DFT results

pyrochlore Cd₂Nb₂O₇; HSE06; average volume per atom 12.7 Å³/atom; vs experimental value: volume = 12.67 Å³/atom (diffraction)
hexagonal Sc₃Co₂In₄ (P6̄); r2SCAN (remark: the magnetic order is undecided); max. atomic moment 1.10 Bohr magnetons; μ_0M_s 0.04 T; modulus of the electron spin polarization P(EF) 35 %; ferromagnetic stabilization energy relative to the lowest competing magnetic order -15 meV per magnetic atom
monoclinic Sr₂(O₂)F₂ (C2/m); HSE06; calculated band gap Eg 5.03 eV
Mg3Ga2S6 (R-3m); HSE06; calculated band gap Eg 2.37 eV
rhombohedral In₃VO₆(112̄3) surface (R3̄); r2SCAN (remark: with the H2O split); adsorption energy of H₂O at a cation site -1.44 eV; cation-site adsorption energy of CO relative to that of H₂O 0.57 eV
orthorhombic Y₃AlO₆(110) surface (Cmc2₁), against: Si; band alignment (HSE06, as a correction to r2SCAN); CBO with respect to Si (HSE06) 4.27 eV; hole barrier Φh from Si at the HSE06 level 0.66 eV; lower of the electron and hole barrier heights from silicon calculated with HSE06 0.66 eV
HfZn (Pm-3m), (100) surface; r2SCAN; γ_surf 2.11 J m-2
triclinic Nb₄₈Si₁₅As (P1), isolated As solute atom; r2SCAN; dopant heat of solution ΔH_sol -2.20 eV; enthalpy of solution of the dopant at saturation -0.17 eV; impurity relaxation volume Ω_rel 1.4 Å3; binding energy E_bind between a dopant atom and a vacancy 0.04 eV
tetragonal TlBC₄N₄ (I4₁/a); derived from HSE06, and from the study of self-trapping (r2SCAN+rVV10, with the carrier's self-interaction removed), with any spin-orbit correction; calculated bandgap with any SOC correction, minus the depth of the hole polaron level 3.30 eV
wurtzite AlAs (P6₃mc); HSE06+D3; calculated minimum vertical gap between the valence and conduction bands 2.64 eV; calculated E_gap with SO coupling 2.27 eV; ρ_calc 3.82 g/cm³; formation energy with respect to competing phases 7 meV/atom; vs experimental value: AlAs (F-43m): smallest direct gap = 3.01 eV (300 K); AlAs (zincblende, F-43m): band gap = 2.15 eV (298 K), density = 3.76 g/cm³
Sr4HfO6 (R-3c), interstitial Zn; the study of a defect (r2SCAN, against HSE06's band edges); defect formation energy for a midgap Fermi level, minimized over the allowed atomic chemical potentials 2.71 eV; interstitial formation energy at mid-gap (elemental reference) 2.68 eV
triclinic BiPt₂O₄ (P1̄); r2SCAN; shear elastic modulus 53 GPa; elastic modulus 139 GPa
orthorhombic GdLuO₃ (Pnma); r2SCAN; shear elastic modulus 74 GPa; elastic modulus 192 GPa
trigonal BaZnO₂(022̄1) surface (P3₁21); r2SCAN; γ_surf 0.91 J m-2
orthorhombic YZr₃N₄(021) surface (Cmmm), slab: large; r2SCAN; H adsorption energy (r2SCAN) -0.35 eV; r2SCAN Ead(OH) -1.744 eV; E_ads(H) − E_ads(OH) (r²SCAN) 1.39 eV
tetragonal SnSe₂ (I4̄2d); r2SCAN+rVV10; ρ_calc 5.02 g/cm³; formation energy with respect to competing phases 67 meV/atom; E_coh per atom 3.33 eV atom⁻¹; vs experimental value: SnSe2 (P-3m1): cohesive energy = 3.03 eV per atom (heats of formation); SnSe2 (trigonal, P-3m1): density = 6.01 g/cm³
orthorhombic TiSnO₄ (Cmmm), Pd_Ti; the study of a defect (r2SCAN, against HSE06's band edges); defect formation energy for a midgap Fermi level, minimized over the allowed atomic chemical potentials 1.08 eV
monoclinic Bi₂MoO₄(TeO₃)₂ (C2/c); HSE06; calculated minimum vertical gap between the valence and conduction bands 3.50 eV
cubic Pt₅Se₈(100) surface (F4̄3m); r2SCAN; vacuum work function 5.12 eV
monoclinic Ni₅Ge₃(313̄) surface (C2/c), non-spin-polarized; r2SCAN; γ_surf 1.61 J m-2
trigonal Sr₂SeBr₂ (P3̄m1); HSE06; calculated minimum vertical gap between the valence and conduction bands 4.70 eV
orthorhombic Na₂GeO₃(100) surface (Cmc2₁); r2SCAN; E_vac − E_VBM 5.06 eV
orthorhombic Mg₃ZnTe₄(122) surface (Pmm2); r2SCAN+rVV10; γ_surf 0.45 J m-2
monoclinic AgRhTe₄ (P2/m); r2SCAN+rVV10; net magnetization 0.00 Bohr magnetons per atom
tetragonal SrMg₈Ga₄ (I4/mmm), Fᵢ; r2SCAN; single-atom fluorine binding energy in the host 5.01 eV; relaxation volume Ω_rel of an interstitial fluorine atom 0.6 Å3; difference in total cell magnetic moment (with minus without one interstitial F atom) 0.00 Bohr magnetons
orthorhombic CaFe₂O(AsO₄)₂ (Pnma); r2SCAN+U; calculated band gap Eg 2.35 eV
Sc5HfN4 (C2/m); r2SCAN; ρ_calc 5.46 g/cm³; formation energy with respect to competing phases 55 meV/atom; E_coh per atom 6.27 eV atom⁻¹; total DOS at the Fermi energy 0.33 per eV per atom
monoclinic Li₄Fe₅Ti₂O₁₂ (P2₁); r2SCAN+U; max. atomic moment 3.95 Bohr magnetons; μ_0M_s 0.00 T; ferromagnetic stabilization energy relative to the lowest competing magnetic order -39 meV per magnetic atom
cubic Rh₃₁Sn (Pm3̄m); r2SCAN; net magnetization 0.00 Bohr magnetons per atom
Sc2IrO6 (P42/mnm); r2SCAN; ρ_calc 5.98 g/cm³; formation energy with respect to competing phases 47 meV/atom; E_coh per atom 6.00 eV atom⁻¹
cubic MgZn₃O₄ (Pm3̄m); r2SCAN; incompressibility 186 GPa
InSbSe2 (R-3m); r2SCAN+rVV10; net magnetization 0.00 Bohr magnetons per atom